Computed values

- Fe-Pt-Ni compound Fe2PtNi [#10]: PBE net magnetization 1.59 μB per atom
- ordered Ge0.875Si0.125 [#156]: PBE lattice constant a 4.036 Å, unit cell dimension c 13.24 Å, mass per unit volume 4.770 g cm⁻³, average distance from each atom to its closest neighbor 2.461 Å
- Ta-Cu compound TaCu [#187]: PBE average volume per atom 15.7 Å³ per atom
- zinc-blende gallium nitride [#216]: PBE calculated direct gap E_g,dir 1.544 eV; vs measured: band gap = 3.27 eV (zinc-blende, approximate value)
- lanthanum bismuth iron oxide LaBiFe2O6 [#146], +1.6% biaxial strain in the (0001) plane, other dimensions held: r2SCAN net magnetization 1.00 μB per atom
- tetragonal bismuth oxyiodide: LDA elastic modulus C33 30.70 GPa, elastic modulus C44 13.63 GPa, isotropic Poisson ratio (VRH) 0.251
- LiBiCl4 [C2/m]: PBE+D3(BJ) mass per unit volume 3.860 g cm⁻³, average distance from each atom to its closest neighbor 2.630 Å, lattice constant a 11.97 Å, b 3.928 Å, unit cell dimension c 6.643 Å, β (conventional cell) 99.67 deg
- cubic perovskite cesium magnesium fluoride: r2SCAN directionally averaged hole effective mass (harmonic mean) 1.342 m_0
- Mn-Co-Pd-Pt compound MnCoPdPt [#25]: PBE (remark: not the ground state) average volume per atom 14.1 Å³ per atom
- h-boron nitride [#194], -1.2% biaxial strain in the (0001) plane: LDA (VWN) calculated direct gap E_g,dir 3.487 eV; vs measured: BN (hexagonal (layered), P63/mmc): smallest direct gap = 6.42 eV (film, 300 K, photocurrent excitation spectroscopy)
- ordered AgTa0.5Nb0.5O3 [#148]: mBJ average electron effective mass 0.59 m_0
- gallium aluminum arsenide Ga4Al3As7 [#8], Cm order with 52% unlike pairs: PBEsol (remark: doubtful: it includes the strain energy of another functional's geometry) energy measured from that of the Cm ordering with an unlike-pair fraction of 48% 0.316 meV per atom
- InGa2B2N5 [#119]: PBEsol K_0 228 GPa
- Sn3SSe5 [#156]: PBE+D3(BJ) enthalpy of formation -0.40 eV per atom
- In2AlAsSb2 [Imm2], -4.5% biaxial strain in the (001) plane, other dimensions held: SevenNet-0 (machine-learned potential) lowest Γ-point phonon frequency excluding acoustic modes (imaginary reported as negative) 33.06 cm⁻¹
- berlinite (aluminum phosphate): LDA calculated direct gap E_g,dir 5.646 eV
- ordered Cd0.75Hg0.25S [#215]: Stillinger-Weber (force field) average volume per atom 24.9 Å³ per atom
- Bi3SbSe3Te3 [#8], +1% biaxial strain in the (001) plane: r2SCAN lattice constant a 21.29 Å, b 4.299 Å, unit cell dimension c 7.334 Å, mass per unit volume 6.844 g cm⁻³, average distance from each atom to its closest neighbor 2.942 Å, minimum distance from Se to its nearest neighbors 2.830 Å
- HfPdTe2S2 [#10]: r2SCAN enthalpy of formation -0.71 eV per atom
- hcp titanium: PBEsol average volume per atom 16.7 Å³ per atom; vs measured: volume = 17.64 Å³/atom (diffraction)
- Pd3Bi2AlBr2 [I-4m2]: PBE+D3(BJ) average volume per atom 22.8 Å³ per atom
- CsAuBr2Cl [#8]: r²SCAN+rVV10 calculated band gap E_g 0.34 eV
- lithium niobite [#194], -1% biaxial strain in the (11-20) plane: PET-MAD-S 1.6 (machine-learned potential) total energy per atom referenced to zero strain 1.802 meV per atom, average of the two in-plane principal stresses (tension taken as positive) -3.128 GPa
- SrMnTiSe4 [Imma], +3% biaxial strain in the (001) plane: LDA mean density of states in a window of roughly ±0.4 eV centred on E_F 0.303 states/eV per atom, degree of spin polarisation around E_F 47.98 %, maximum spin magnetic moment on a single atom 4.311 μB
- ordered Ta0.5Nb0.5WS4 [#6]: r2SCAN mass per unit volume 6.679 g cm⁻³, average distance from each atom to its closest neighbor 2.392 Å, lattice constant a 5.570 Å, b 3.275 Å, unit cell dimension c 12.24 Å, β (conventional cell) 90.06 deg
- ZrSi5N8 [#82]: PET-OMAD-S (machine-learned potential) average volume per atom 10.6 Å³ per atom
- bcc iron [#229], started as bcc: r2SCAN average volume per atom 11.7 Å³ per atom; vs measured: volume = 11.77 Å³/atom (300 K, diffraction)
- SnSi4Ge5 [Imm2]: PBEsol enthalpy of formation 0.04 eV per atom
- hafnium silicate [#216], at 1.5 GPa: HSE06@PBE calculated band gap E_g 6.43 eV; vs measured: HfSiO4 (amorphous) at ambient pressure: band gap = 6.0 eV
- NbSnSe4, sheet: r2SCAN electron work function 5.45 eV
- ordered VS0.5Se1.5 [#156], +2% biaxial strain in the (0001) plane, other dimensions held: r²SCAN+rVV10 mean density of states in a window of roughly ±0.2 eV centred on E_F 0.146 states/eV per atom, degree of spin polarisation around E_F 3.77 %, maximum spin magnetic moment on a single atom 1.107 μB
- ordered InAs0.5P0.5 [#156], +2% biaxial strain in the (0001) plane: rSCAN calculated direct gap E_g,dir 0.422 eV